B1 TaC / RPBE (remark: without LO-TO splitting) / highest optical phonon frequency at Γ: 527 cm^-1
wurtzite InAs / GGA-PBEsol / elastic tensor component C44: 21.34 GPa / Voigt-Reuss-Hill Poisson ratio ν_VRH: 0.298 / empirical Vickers hardness estimate: 3.894 GPa / longitudinal sound velocity v_l (polycrystalline): 4.011 km s⁻¹ / polycrystalline shear wave velocity: 2.150 km s⁻¹ / θ_D^el: 234.7 K; vs experiment: InAs (F-43m): Poisson's ratio 0.3, Knoop hardness 4.22 GPa, longitudinal speed of sound 4.35 km/s, transverse speed of sound 2.35 km/s; InAs (sphalerite, F-43m): Debye temperature 249 K (0 K)
ZnFeO₂ (Pmmm, #47) / rSCAN / net spin moment: 0.00 μB per atom
RhSi (P2₁/c, #14), biaxial ε_∥ = -0.5%, (100) plane / r²SCAN (remark: doubtful) / density of states within about 0.2 eV of the Fermi energy: 0.078 states/eV per atom
L10 TiGa / WC / lowest optical-branch frequency at the BZ center (negative for an imaginary mode): 198.1 cm^-1
B1 ZnO, biaxial ε_∥ = +1%, (111) plane / GGA-PBE / V/N: 10.3 Å³/atom; vs experiment: unstrained ZnO (P63mc): volume 11.90 Å³/atom (293 K, diffraction)
ordered Al₀.₇₅In₀.₂₅P (P-43m, #215) / LDA / m_h* (harmonic average over directions): 0.357 m_e
Eu₄SrO₅ (I4/m, #87) / PBE+U / V/N: 17.4 Å³/atom
ordered NiGe₀.₂₅Si₀.₇₅ (Pm, #6) / PET-OMat-S (machine-learned potential) (remark: without LO-TO splitting) / highest optical phonon frequency at Γ: 392 cm^-1
Bi₅SbS₉, ultrathin sheet, +2% in-plane biaxial strain / HSE03 / calculated direct gap E_g,dir: 1.343 eV
Zr₃C₂ (P6₃/mmc, #194) / r²SCAN / D_calc: 6.222 g/cc / average nearest-neighbour interatomic distance: 2.275 Å / lattice parameter a: 3.326 Å / lattice constant c: 16.59 Å / mean first-shell distance at the Zr site: 2.317 Å
CuAu-I ordered In₀.₅Ga₀.₅As, biaxial ε_∥ = +0.75%, (001) plane / GGA-PBE / ε_⊥ (normal to the (001) plane): -0.713 %
BeZnSe₂ (P3m1, #156) / revPBE / calculated E_g: 2.24 eV
Al3P2As (P3m1), -0.75% uniaxial strain along [0001] / GGA-PBE / V/N: 21.7 Å³/atom
NiMn (P4/mmm, #123), +1.5% [001] uniaxial strain, lateral dimensions fixed / GGA-PBEsol / largest local magnetic moment (spin contribution): 2.724 Bohr magnetons / ΔE vs. the undeformed cell: 1.854 meV per atom / axial stress under uniaxial loading (tensile positive): 4.329 GPa
Ni3Cu4 (C2/m), +0.5% uniaxial strain along [010] / PET-OMat-S (machine-learned potential) / ΔE vs. the undeformed cell: 0.162 meV per atom / axial stress under uniaxial loading (tensile positive): 0.882 GPa
PtInSn (F-43m, #216) / GGA-PBEsol / density of states within about 0.2 eV of the Fermi energy: 0.314 states/eV per atom / average band velocity magnitude at E_F: 10.54 10⁵ m/s
WVSi2 (Pmm2), +2.4% biaxial strain in the (010) plane / PET-OMAD-S (machine-learned potential) / V/N: 14.0 Å³/atom
Ca₃Zr₂O₇ (I4/mmm, #139) / GGA-PBE / m_e*: 0.55 m_e
cubic CsO4Cl (F-43m) / LDA / V/N: 18.1 Å³/atom; vs experiment: volume 21.01 Å³/atom (diffraction)
GeBi₃SbS₇ (P3m1, #156), biaxial ε_∥ = -3%, (0001) plane / WC / m_h* (harmonic average over directions): 0.427 m_e
beta-InSe (P63/mmc), -4.5% biaxial strain in the (0001) plane, other dimensions held / PBE+D3 / m_h* (harmonic average over directions): 0.369 m_e / ΔE vs. the undeformed cell: 35.54 meV per atom / average in-plane stress (tensile positive): -4.588 GPa; vs experiment: unstrained InSe (gamma-rhombohedral, R3m): hole mass 0.17 m_e (along c, quoted measured value from earlier work)
Sc₂Bi₂AsCl (P3m1, #156) / MACE-MPA-0 (machine-learned potential) (remark: doubtful: it includes the strain energy of another functional's geometry) / E_form: -0.63 eV/atom
LiYAuP₂ (Pmmm, #47) / PBEsol+SOC / density of states within about 0.2 eV of the Fermi energy: 0.431 states/eV per atom
La₂MnAlO₆ (P4/mmm, #123), 4 GPa / GGA-PBE / net spin moment: 0.35 μB per atom
WHfO₄ (Cmmm, #65) / r2SCAN+rVV10 / calculated E_g: 0.00 eV
GeSc₂SeTe₃ (R3m, #160) / rev-vdW-DF2 / density of states within about 0.2 eV of the Fermi energy: 0.169 states/eV per atom
Ba₃ZrRuSnO₉ (Amm2, #38) / GGA-PBE / density of states within about 0.4 eV of the Fermi energy: 0.205 states/eV per atom / spin polarization near the Fermi level: -51.53 %
LaH₂F (P6/mmm, #191), uniaxially strained by +1% along [11-20] / PET-OMAD-S (machine-learned potential) / V/N: 17.2 Å³/atom
ZrSSe, ultrathin sheet, -1.5% in-plane biaxial strain / HSE06@PBE / E_vac − E_CBM: 4.73 eV
InGa₂AlO₆ (R3, #146) / WC (remark: doubtful) / m_h* (harmonic average over directions): 1.496 m_e
BaAg₂SnS₄ (I222, #23), biaxial ε_∥ = +0.5%, (001) plane / r²SCAN / m_h* (harmonic average over directions): 0.466 m_e